Calculated properties

DFT-PBEsol gives rhombohedral YInN<sub>2</sub> (space group R-3m) a calculated direct band gap of 1.914 eV. B3LYP gives orthorhombic Ag<sub>2</sub>Cu<sub>2</sub>OS (space group Cmm2) (under uniaxial strain of -3% in the [100] direction) a calculated direct band gap of 2.146 eV. HSE06@PBE predicts that BiSb3Sn4O14 (space group R-3m) has a calculated direct band gap of 3.250 eV. HSE06@PBE gives rhombohedral LiSbTe<sub>2</sub> (space group R-3m) (-3% biaxial strain parallel to (0001)) a calculated direct band gap of 1.309 eV. rev-vdW-DF2 predicts that trigonal In<sub>5</sub>Ga<sub>3</sub>Se<sub>8</sub> (space group P3m1) (shear strain of +1.2% between the [0001] and [1-100] directions) has a calculated direct band gap of 0.153 eV. B3LYP predicts that cubic Al<sub>3</sub>InP<sub>4</sub> (space group P-43m) (under uniaxial strain of -1% in the [001] direction) has a calculated direct band gap of 2.957 eV. GW (G₀W₀@PBEsol) gives hexagonal In<sub>2</sub>GaAlO<sub>6</sub> (space group P-6m2) (2 GPa) a calculated direct band gap of 4.209 eV. GW (G₀W₀@PBE) predicts that Ti2SiGeO8 (space group Imm2) (-3% biaxial strain in the (001) plane) has a calculated direct band gap of 3.215 eV. DFT-PBE predicts that rhombohedral SiGe<sub>2</sub>N<sub>4</sub> (space group R3m) has a calculated direct band gap of 1.910 eV. DFT-PBEsol gives rhombohedral InAlO<sub>3</sub> (space group R3m) (-2% biaxial strain parallel to (11-20)) a calculated direct band gap of 2.511 eV. DFT-PBEsol predicts that tetragonal ScCu<sub>2</sub>InS<sub>4</sub> (space group I-4) has a calculated direct band gap of 1.191 eV. GW (G₀W₀@PBE) gives YSeH (space group P-6m2) (+1.2% uniaxial strain along [11-20]) a calculated direct band gap of 2.895 eV. PBEsol0 gives hexagonal K<sub>3</sub>P (space group P6<sub>3</sub>/mmc) a calculated direct band gap of 1.629 eV. PBE0@PBE gives monoclinic Li<sub>2</sub>TaNbO<sub>6</sub> (space group C2) (ε = +2% along [010], all other strain components zero) a calculated direct band gap of 6.522 eV. PBE0 gives orthorhombic W<sub>3</sub>MoO<sub>12</sub> (space group Pmm2) a calculated direct band gap of 2.189 eV. HSEsol gives cubic CaTiO<sub>3</sub> (-1% biaxial strain parallel to (001)) a calculated direct band gap of 3.827 eV. When unstrained CaTiO3 (orthorhombic perovskite, Pnma) is measured, the smallest direct gap is 3.5 eV (Gamma-Gamma, approximate). vdW-DF-C09 predicts that rhombohedral Mg<sub>2</sub>SnSiO<sub>6</sub> (space group R3) (+1.5% biaxial strain parallel to (10-10)) has a calculated direct band gap of 3.235 eV. HSE06@PBE gives MgZnO2 (space group Pmn21) a calculated direct band gap of 3.659 eV. As measured, MgZnO2 (alloy, P63mc) has a band gap of 4.5 eV (film). DFT-PBE gives Sn3SiC4 (space group P-43m) a calculated direct band gap of 1.768 eV. DFT-PBE gives β-Si<sub>3</sub>N<sub>4</sub> (-1.5% biaxial strain parallel to (0001)) a calculated direct band gap of 4.298 eV. When unstrained Si3N4 (γ, spinel, Fd-3m) is measured, the band gap is 5.05 eV. DFT-PBEsol gives SnSi5C6 (space group P3m1) (-0.8% biaxial strain in the (0001) plane) a calculated direct band gap of 2.329 eV. mBJ gives orthorhombic GeHf<sub>2</sub>O<sub>6</sub> (space group C222) a calculated direct band gap of 7.415 eV. DFT-PBE predicts that tetragonal CdZnC<sub>4</sub>N<sub>4</sub>S<sub>4</sub> (space group I-4) has a calculated direct band gap of 3.919 eV. PBE+D3(BJ) gives orthorhombic AlB<sub>7</sub>P<sub>8</sub> (space group Fmm2) a calculated direct band gap of 0.721 eV. hybrid DFT (HSE06) gives rhombohedral Mg<sub>3</sub>Zn<sub>2</sub>O<sub>5</sub> (space group R-3m) (under uniaxial strain of +3% in the [0001] direction) a calculated direct band gap of 4.494 eV. PBE0@PBE gives Ag2TaNbO6 (space group P4/mmm) a calculated direct band gap of 4.103 eV. vdW-DF-cx gives orthorhombic InGa<sub>2</sub>Al<sub>2</sub>P<sub>5</sub> (space group Imm2) (-3.6% biaxial strain parallel to (010)) a calculated direct band gap of 0.845 eV. DFT-PBE predicts that tetragonal PbSnS<sub>2</sub> (space group P4mm) has a calculated direct band gap of 0.651 eV. GW (G₀W₀@PBE) gives tetragonal HgGa<sub>2</sub>S<sub>4</sub> (space group P-42m) a calculated direct band gap of 1.973 eV. In the lab, HgGa2S4 (I-4) shows a smallest direct gap of 2.85 eV (single crystal, 300 K, approximate, onset of direct transitions, Schottky barrier photosensitivity spectrum). GW (G₀W₀@PBE) gives tetragonal TiO<sub>2</sub> (space group P4<sub>2</sub>/nmc) a calculated direct band gap of 3.887 eV. In experiments on TiO2 (anatase, I41/amd), the smallest direct gap is 3.5 eV. HSE06@PBE gives trigonal SiC (space group P3m1) (+2.4% biaxial strain parallel to (10-10)) a calculated direct band gap of 3.848 eV. As measured, unstrained SiC (cubic, F-43m) has a smallest direct gap of 6.0 eV (300 K). hybrid DFT (HSE06) gives tetragonal PbTiO<sub>3</sub> (-2.4% biaxial strain parallel to (110)) a calculated direct band gap of 3.863 eV.